Calculated properties

ordered Sb2Se0.5Te2.5 (P-1, triclinic)
functional: PBE+D3(BJ)
lattice constant a: 4.220 Å
lattice constant b: 7.285 Å
lattice constant c: 10.24 Å
density: 6.538 g/cm³
mean distance to the nearest neighbour: 2.995 Å
mean distance from Se to its 6 nearest neighbours: 3.030 Å

NiCoSi2 (P2_1, monoclinic)
functional: DFT-LDA
remark: doubtful: it includes the strain energy of another functional's geometry
formation energy: -0.65 eV/atom

WNb2CN2 (Amm2, orthorhombic)
functional: SevenNet-l3i5 (machine-learned potential)
remark: without LO-TO splitting
highest zone-center phonon frequency: 593 cm-1

TaTiCN (R3m, rhombohedral), Ta-site Bi (BiTa), 1-in-7 replacement
functional: r2SCAN meta-GGA
substitution energy: 7.56 eV

Pb3S2Se (I4/mmm, tetragonal), S-site Cl (ClS), 1-in-10 replacement
functional: SevenNet-l3i5 (machine-learned potential)
substitution energy: -0.77 eV

ScYLa2O6 (Pm, monoclinic)
functional: PBE0
computed band gap: 5.57 eV

TiTaGe2 (Amm2), (010) surface, 7.5 Å film
functional: DFT-LDA
computed band gap: 0.00 eV

Sn4Pt (Ccce, orthorhombic), (110) surface plane, slab thickness = 8.4 Å
functional: r2SCAN meta-GGA
work function: 4.28 eV
expt.: Sn4Pt (orthorhombic Sn4Pt, Ccce): work function = 4.7 eV (film, (010) face, photoemission secondary electron cut-off)